Calculated properties

At the r2SCAN level, MgZnO2 (P3m1) ([0001] axis strained uniaxially by +3%) shows a unit-cell edge length a of 3.233 Å, a c of 5.284 Å, a ρ of 4.225 g/cc, a ⟨dNN⟩ of 1.977 Å, a smallest first-neighbour distance of zinc of 1.989 Å and a largest Zn–ligand distance in the first coordination shell of 1.991 Å.
At the r2SCAN level, Mg2CdZn3Te6 (P3m1) shows a unit-cell edge length a of 4.445 Å, a c of 21.97 Å, a ρ of 4.959 g/cc, a ⟨dNN⟩ of 2.706 Å, a smallest first-neighbour distance of magnesium of 2.759 Å and a largest Mg–ligand distance in the first coordination shell of 2.791 Å.
At the r2SCAN level, Mg3ZnO4 (Imm2) (pressure: 8 GPa) shows a unit-cell edge length a of 3.423 Å, a lattice parameter b of 8.321 Å, a c of 5.903 Å, a ρ of 3.996 g/cc, a ⟨dNN⟩ of 1.969 Å and a smallest first-neighbour distance of zinc of 1.970 Å.
According to r2SCAN, Pb4SeTe3 (P4/mmm) has a unit-cell edge length a of 4.563 Å, a c of 12.91 Å, a ρ of 7.971 g/cc and a ⟨dNN⟩ of 3.181 Å.
According to r2SCAN, Ga2Al3PSb4 (R3m) has a unit-cell edge length a of 4.257 Å, a c of 52.19 Å, a ρ of 4.491 g/cc and a ⟨dNN⟩ of 2.570 Å.
According to HSE06, MgZrN2 (R-3m) has a unit-cell edge length a of 3.204 Å, a c of 15.34 Å, a ρ of 5.243 g/cc, a ⟨dNN⟩ of 2.230 Å and a Zr–neighbour distance averaged over the 6 closest atoms of 2.212 Å.
According to r2SCAN, Cd2Hg3S3Se2 (Imm2) (ε_biax = -2.4% in the (001) plane) has a unit-cell edge length a of 4.155 Å, a lattice parameter b of 4.158 Å, a c of 30.99 Å, a ρ of 6.704 g/cc, a ⟨dNN⟩ of 2.570 Å and a smallest first-neighbour distance of mercury of 2.563 Å.
At the PBEsol level, InAl3Sb4 (P3m1) shows a unit-cell edge length a of 4.409 Å, a c of 14.53 Å, a ρ of 4.636 g/cc and a ⟨dNN⟩ of 2.690 Å.
According to r2SCAN, 2H-BaNiO3 (P63/mmc) has a unit-cell edge length a of 5.649 Å, a c of 4.779 Å, a ρ of 6.135 g/cc, a ⟨dNN⟩ of 2.060 Å, a smallest first-neighbour distance of barium of 2.831 Å and a largest Ba–ligand distance in the first coordination shell of 3.007 Å. Experimentally, it has a = 5.625, c = 4.82 Å (powder X-ray diffraction).
At the r2SCAN+rVV10 level, WMo2O8 (P-3m1) (ε_biax = -1.5% in the (0001) plane) shows a unit-cell edge length a of 5.552 Å, a c of 6.199 Å, a ρ of 5.054 g/cc, a ⟨dNN⟩ of 1.785 Å, a smallest first-neighbour distance of oxygen of 1.717 Å and a largest O–ligand distance in the first coordination shell of 1.918 Å.
According to r2SCAN, Ca4Co (Pm-3m) has a unit-cell edge length a of 5.533 Å, a ρ of 2.150 g/cc, a ⟨dNN⟩ of 2.996 Å and a Co–neighbour distance averaged over the 6 closest atoms of 2.766 Å.
At the r2SCAN level, NaZnSeH (R-3m) shows a unit-cell edge length a of 3.957 Å, a c of 32.31 Å, a ρ of 3.829 g/cc and a ⟨dNN⟩ of 2.105 Å.
According to r2SCAN, MgZn2O3 (I4/mmm) (ε_biax = +1.6% in the (001) plane) has a unit-cell edge length a of 3.057 Å, a c of 12.55 Å, a ρ of 5.750 g/cc, a ⟨dNN⟩ of 2.088 Å, a smallest first-neighbour distance of zinc of 2.098 Å and a largest Zn–ligand distance in the first coordination shell of 2.161 Å.
According to r2SCAN, Hf3Ge3N8 (R-3m) has a unit-cell edge length a of 6.073 Å, a c of 15.34 Å, a ρ of 8.800 g/cc, a ⟨dNN⟩ of 2.036 Å, a smallest first-neighbour distance of hafnium of 2.018 Å and a largest Hf–ligand distance in the first coordination shell of 2.159 Å.
At the r2SCAN level, VMoGe4 (C2/m) shows a unit-cell edge length a of 8.827 Å, a lattice parameter b of 3.292 Å, a c of 6.570 Å, a ρ of 8.197 g/cc, a ⟨dNN⟩ of 2.654 Å and a lattice parameter β (conventional cell) of 111.8 deg.
At the r2SCAN level, antiperovskite Sr3PbO (Pm-3m) shows a unit-cell edge length a of 5.167 Å, a ρ of 5.850 g/cc, a ⟨dNN⟩ of 2.798 Å, a smallest first-neighbour distance of lead of 3.654 Å and a largest Pb–ligand distance in the first coordination shell of 3.654 Å. When Sr3PbO (Pm-3m) is measured, a = 5.15 Å (diffraction).
At the r2SCAN level, BaP3 (C2/m) shows a unit-cell edge length a of 11.75 Å, a lattice parameter b of 7.693 Å, a c of 4.779 Å, a ρ of 3.831 g/cc, a ⟨dNN⟩ of 2.443 Å and a lattice parameter β (conventional cell) of 112.4 deg.
At the PBEsol level, LiNi2P2 (Fmmm) shows a unit-cell edge length a of 5.260 Å, a lattice parameter b of 5.283 Å, a c of 9.089 Å, a ρ of 4.899 g/cc, a ⟨dNN⟩ of 2.318 Å and a P–neighbour distance averaged over the 5 closest atoms of 2.202 Å.
According to r2SCAN, RuAl2 (I4/mmm) ([110] axis strained uniaxially by -0.75%) has a unit-cell edge length a of 3.112 Å, a c of 8.465 Å, a ρ of 6.280 g/cc, a ⟨dNN⟩ of 2.571 Å, a smallest first-neighbour distance of ruthenium of 2.571 Å and a largest Ru–ligand distance in the first coordination shell of 3.112 Å. When unstrained RuAl2 (Fddd) is measured, the density is 6.206 g/cm³ (X-ray).
According to r2SCAN, GaAl4N5 (Immm) ([010] axis strained uniaxially by -1.5%) has a unit-cell edge length a of 2.894 Å, a lattice parameter b of 4.013 Å, a c of 14.48 Å, a ρ of 4.890 g/cc, a ⟨dNN⟩ of 2.007 Å and a smallest first-neighbour distance of gallium of 2.007 Å.
According to r2SCAN, YZrSb2 (C2/m) has a unit-cell edge length a of 7.332 Å, a lattice parameter b of 4.231 Å, a c of 7.414 Å, a ρ of 6.480 g/cc, a ⟨dNN⟩ of 2.978 Å and a Sb–neighbour distance averaged over the 6 closest atoms of 3.006 Å.
According to r2SCAN, Sc3As2S (Immm) (pressure: 15 GPa) has a unit-cell edge length a of 3.658 Å, a lattice parameter b of 5.179 Å, a c of 10.97 Å, a ρ of 5.061 g/cc, a ⟨dNN⟩ of 2.577 Å and a smallest first-neighbour distance of scandium of 2.565 Å.
According to r2SCAN, Pb3Sn3S2Se4 (P-3m1) ([1-100] axis strained uniaxially by +1.5%) has a unit-cell edge length a of 4.307 Å, a c of 20.79 Å, a ρ of 6.811 g/cc, a ⟨dNN⟩ of 3.000 Å, a smallest first-neighbour distance of lead of 2.987 Å and a largest Pb–ligand distance in the first coordination shell of 3.087 Å.
According to r2SCAN, ScPd5As (P4/mmm) has a unit-cell edge length a of 4.007 Å, a c of 6.984 Å, a ρ of 9.655 g/cc and a ⟨dNN⟩ of 2.597 Å.
At the PBEsol level, HfTi2C3 (P-3m1) (at 15 GPa) shows a unit-cell edge length a of 3.587 Å, a c of 12.87 Å, a ρ of 7.184 g/cc, a ⟨dNN⟩ of 2.068 Å, a smallest first-neighbour distance of titanium of 2.062 Å and a largest Ti–ligand distance in the first coordination shell of 2.166 Å.
At the r2SCAN level, CaMgLaAg (F-43m) shows a unit-cell edge length a of 7.701 Å, a ρ of 4.526 g/cc and a ⟨dNN⟩ of 3.334 Å.
At the HSE06 level, NaSr2LaS4 (P2/m) shows a unit-cell edge length a of 7.224 Å, a lattice parameter b of 4.242 Å, a c of 7.260 Å, a ρ of 3.667 g/cc, a ⟨dNN⟩ of 2.921 Å and a lattice parameter β (conventional cell) of 108.7 deg.
At the HSE06 level, Ga2S2Te (Cc) ([100] axis strained uniaxially by +1.5%) shows a unit-cell edge length a of 11.81 Å, a lattice parameter b of 7.068 Å, a c of 7.507 Å, a ρ of 4.129 g/cc, a largest S–ligand distance in the first coordination shell of 2.373 Å and a mean ε_trans of -0.250 %.
According to r2SCAN, SrThCl6 (R-3) has a unit-cell edge length a of 6.824 Å, a c of 19.51 Å, a ρ of 3.371 g/cc and a ⟨dNN⟩ of 2.722 Å.
According to HSE06+D3, monobromosilane (Cmc2_1) (pressure: 4 GPa) has a unit-cell edge length a of 6.513 Å, a lattice parameter b of 5.228 Å, a c of 8.075 Å, a ρ of 2.682 g/cc, a ⟨dNN⟩ of 1.619 Å and a smallest first-neighbour distance of bromine of 2.239 Å.
At the r2SCAN level, Cu4AlGaS6 (Cm) (+2.4% biaxial strain in the (001) plane) shows a unit-cell edge length a of 6.621 Å, a lattice parameter b of 11.43 Å, a c of 6.392 Å, a ρ of 4.019 g/cc, a ⟨dNN⟩ of 2.270 Å and a smallest first-neighbour distance of aluminum of 2.273 Å.
At the r2SCAN level, TaNbSi3C5 (P3m1) shows a unit-cell edge length a of 3.186 Å, a c of 13.57 Å, a ρ of 5.824 g/cc, a ⟨dNN⟩ of 1.940 Å, a smallest first-neighbour distance of tantalum of 2.025 Å and a largest Ta–ligand distance in the first coordination shell of 2.148 Å.